PBEsol gives the (010) surface of NiPtSi2 (space group Pmn2_1) (slab thickness = 10.7 Å) a calculated energy band gap of 0.00 eV.
LDA predicts that Zn3CaF8 (space group Pm-3m) has a calculated energy band gap of 3.64 eV.
PBE gives the (0001) surface of β-Ge3N4 (space group P63/m) (4.6 Å film) a calculated energy band gap of 0.48 eV.
PBE gives the (11-20) surface of ZnMgO2 (space group P-6m2) (slab thickness = 5.3 Å) a calculated energy band gap of 1.33 eV. In experiments on Mg0.5Zn0.5O (alloy), the band gap is 4.5 eV (film, metastable solid solution).
HSE06@PBE gives the (001) surface of NaSb (space group P2_1/c) (slab thickness = 11.2 Å) a calculated energy band gap of 1.31 eV. In experiments on bulk NaSb (P21/c), the band gap is 0.82 eV.
PBE0@PBE gives rubidium fluorosulfite (space group P2_1/m) a calculated energy band gap of 6.51 eV.
r2SCAN predicts that the (010) surface of SiO2 (space group Pna21) (10.7 Å film) has a calculated energy band gap of 4.44 eV. In experiments on bulk SiO2 (phase not stated), the band gap is 9.0 eV (300 K).
BLYP gives the (0001) surface of geikielite (magnesium titanate) (slab thickness = 18.5 Å) a calculated energy band gap of 3.54 eV. Experimentally, bulk MgTiO3 (geikielite, R-3) has a band gap of 3.7 eV.
HSE06 gives β-MoSi2 (space group P6222) a calculated energy band gap of 0.56 eV.
HSE06@PBE gives the (110) surface of SnSSe (space group Imma) (8.0 Å film) a calculated energy band gap of 1.50 eV. Measurements on SnSSe (alloy, P-3m1) find a band gap of 1.59 eV (nanostructure, diffuse reflectance).
r2SCAN gives a freestanding sheet of MoWS3Te a calculated energy band gap of 1.76 eV.
optB88-vdW gives a freestanding sheet of α-germanium monosulfide (2L) a calculated energy band gap of 1.64 eV. In experiments on GeS (Pnma), the band gap is 1.6 eV (nanostructure, 60 layers, absorption edge).